1. ordered Ga0.5Al0.5Bi (R3m): MACE-MPA-0 (machine-learned potential) heat of formation 0.04 eV per atom
2. zinc-blende NbN (F-43m): GGA-PBE density of states within about 0.2 eV of the Fermi energy 0.674 states/eV per atom
3. IrCo2Ni (P4/mmm), at a pressure of 4 GPa: MACE-MPA-0 (machine-learned potential) (remark: without LO-TO splitting) highest phonon wavenumber at q = 0 (without LO–TO splitting) 238 cm⁻¹
4. ordered CdS0.25Se0.25Te0.5 (Pm), +1.5% (001) biaxial strain: r²SCAN theoretical smallest direct gap 0.450 eV
5. ordered NiAs0.5Sb0.5 (P-6m2): r²SCAN theoretical band gap 0.00 eV
6. NbCo2Pt (P4/mmm), under uniaxial strain of +1% in the [110] direction: GGA-PBEsol net spin moment 0.18 Bohr magnetons per atom
7. wurtzite InN, (0001) biaxial strain, ε∥ = +1.5%, ε⊥ = 0: GGA-PBE strain energy Es 6.357 meV/atom, mean in-plane stress (negative in compression) 4.095 GPa
8. YSc4GaN6 (Cm), +1% (100) biaxial strain: GGA-PBEsol electron band mass 0.23 mₑ
9. Ti2N2O (Cmc2_1): GGA-PBEsol theoretical band gap 2.12 eV
10. tetragonal YOCl (P4/nmm), +3% (001) biaxial strain: GGA-PBEsol frequency of the lowest Γ-point optical mode (negative values denote imaginary frequencies) 70.93 cm⁻¹, average high-frequency dielectric constant 4.416, static refractive index n(0) averaged over directions 2.101, signed birefringence (nε − nω) -0.065
11. PbHfO3 (Pnma): AM05 (remark: doubtful: it includes the strain energy of another functional's geometry) energy relative to the Pm-3m phase -34.76 meV/atom
12. ordered Cd0.5Zn0.5Te (R3m), -1.2% (0001) biaxial strain: GGA-PBE lattice constant a 4.465 Å, c 22.45 Å, ρ_calc 5.565 g/cm3, average nearest-neighbor distance 2.716 Å, minimum first-shell distance around Cd 2.811 Å, first-shell Cd bond distance (max.) 2.849 Å
13. rock-salt CoO (Fm-3m): MACE-MPA-0 (machine-learned potential) (remark: not the ground state) mean atomic volume 10.2 Å3/atom [experimental value: volume 9.68 Å³/atom (diffraction)]
14. Ba3ZrTi2O9 (P4/mmm): rigid-ion Morse (force field) mean atomic volume 13.5 Å3/atom
15. HfZr2N3 (P-3m1), +2% biaxial strain in the (0001) plane: revPBE density of states within about 0.4 eV of the Fermi energy 0.332 states/eV per atom
16. CuO (P4_2/mmc): GGA-PBEsol compression modulus 164 GPa